DFT-PBEsol predicts that YLuTa2O8 (space group P2) (+3% (001) biaxial strain) has an average volume per atom of 12.3 Å3/atom.
DFT-PBE gives anatase-type tin dioxide (space group I41/amd) an average volume per atom of 14.6 Å3/atom. Experimentally, SnO2 (P42/mnm) has a volume of 11.91 Å³/atom (diffraction).
CHGNet 0.3.0 (machine-learned potential) gives BaPbTiSnO6 (space group P42/mmc) an average volume per atom of 13.6 Å3/atom.
PET-MAD-S 1.6 (machine-learned potential) gives MgTe3 (space group P-421m) (-3% biaxial strain in the (001) plane) an average volume per atom of 33.9 Å3/atom.
SevenNet-l3i5 (machine-learned potential) predicts that CsLaTi2S6 (space group P-6m2) has an average volume per atom of 22.8 Å3/atom.
DFT-PBEsol gives HfSnO4 (space group P-4m2) an average volume per atom of 11.2 Å3/atom.
MACE-MPA-0 (machine-learned potential) predicts that CoNiGeSi (space group Pmc21) has an average volume per atom of 12.6 Å3/atom.
MACE-MPA-0 (machine-learned potential) predicts that Rb6GaAlO6 (space group Cm) (-2.4% biaxial strain in the (001) plane) has an average volume per atom of 20.3 Å3/atom.